Simulation summary

At the DFT-r2SCAN level, Mn4Rh2PdPt in I4/mmm shows a net magnetic moment of 0.00 μB/atom.

At the r²SCAN+rVV10 level, HfGeAs2 in Pmmn shows a net magnetic moment of 0.00 μB/atom.

At the DFT-r2SCAN level, Rh5Pt in Cmmm shows a net magnetic moment of 0.00 μB/atom.

According to r²SCAN+U, BaVO(H2PO4)(PO4)·H2O in P21/c (remark: the magnetic order is undecided) has a net magnetic moment of 0.06 μB/atom.

According to DFT-r2SCAN, SrCaAgF5 in R-3m has a net magnetic moment of 0.00 μB/atom.

According to r²SCAN+U, MgMn5Cr(PO4)6 in P1 has a net magnetic moment of 0.03 μB/atom.

According to DFT-r2SCAN, CaSiAs2S6 in C2 has a net magnetic moment of 0.00 μB/atom.

At the DFT-r2SCAN level, Mg2ZnO3 in Cmc21 shows a net magnetic moment of 0.00 μB/atom.

At the DFT-r2SCAN level, BaZrWN4 in Pna21 shows a net magnetic moment of 0.00 μB/atom.

At the r²SCAN+rVV10 level, AuTaSbS5 in P-1 shows a net magnetic moment of 0.00 μB/atom.

According to DFT-r2SCAN, V2NiCu in Cmme has a net magnetic moment of 0.00 μB/atom.

At the DFT-r2SCAN level, K2TlBi2F10 in P21/c shows a net magnetic moment of 0.00 μB/atom.

According to DFT-r2SCAN, AlWO2Cl4 in C2/m has a net magnetic moment of 0.00 μB/atom.

According to DFT-r2SCAN, Li2SrCr2Se5 in C2/m (remark: the magnetic order is undecided) has a net magnetic moment of 0.60 μB/atom.

At the DFT-HSE06 level, zinc gallium selenide (ZnGa2Se4) in P-42c shows a net magnetic moment of 0.00 μB/atom.

In the lab, FeB (Pnma) shows a saturation moment per atom of 0.56 μB (extrapolated to 0 K). At the DFT-PBEsol level, iron monoboride (FeB) in Cmcm (remark: the magnetic order is undecided) shows a net magnetic moment of 0.56 μB/atom.

According to DFT-r2SCAN, In2IrO6 in P42/mnm has a net magnetic moment of 0.00 μB/atom.

According to r²SCAN+rVV10, Na2CdGeS4 in Pc has a net magnetic moment of 0.00 μB/atom.

At the r²SCAN+U+rVV10 level, V2MoO7 in P21/c shows a net magnetic moment of 0.00 μB/atom.

At the DFT-r2SCAN level, Ti10Mn7C2 in I4/mmm (remark: the magnetic order is undecided) shows a net magnetic moment of 0.00 μB/atom.

At the DFT-r2SCAN level, Zr2TiO6 in Fddd shows a net magnetic moment of 0.00 μB/atom.

According to DFT-r2SCAN, Ge3WN6 in P21 has a net magnetic moment of 0.00 μB/atom.

At the r²SCAN+rVV10 level, Fr2KSb in P63/mmc shows a net magnetic moment of 0.00 μB/atom.

According to DFT-r2SCAN, La3Si3Sb in C2/m (remark: the magnetic order is undecided) has a net magnetic moment of 0.04 μB/atom.

At the DFT-r2SCAN level, GeSi2N4 in I-42d shows a net magnetic moment of 0.00 μB/atom.

According to r²SCAN+rVV10, LaMg2AsS5 in Cc has a net magnetic moment of 0.00 μB/atom.

According to DFT-r2SCAN, Ca3Y2Sb4 in Cmcm has a net magnetic moment of 0.00 μB/atom.

As measured, Ni0.5Pt0.5 (alloy, Fm-3m) has a saturation moment per atom of 0.22 μB (average moment per atom). According to DFT-r2SCAN, NiPt in Pmma has a net magnetic moment of 0.68 μB/atom.

At the r²SCAN+rVV10 level, PbZn(OH)6 in R-3 shows a net magnetic moment of 0.00 μB/atom.

At the r²SCAN+U level, SrMo2O4 in I41/amd shows a net magnetic moment of 0.00 μB/atom.

According to DFT-r2SCAN, Rb3K4Mg8Ga8(NO)F48·H2O in P1 has a net magnetic moment of 0.00 μB/atom.

At the DFT-r2SCAN level, Nb2MoO6 in P-421m shows a net magnetic moment of 0.00 μB/atom.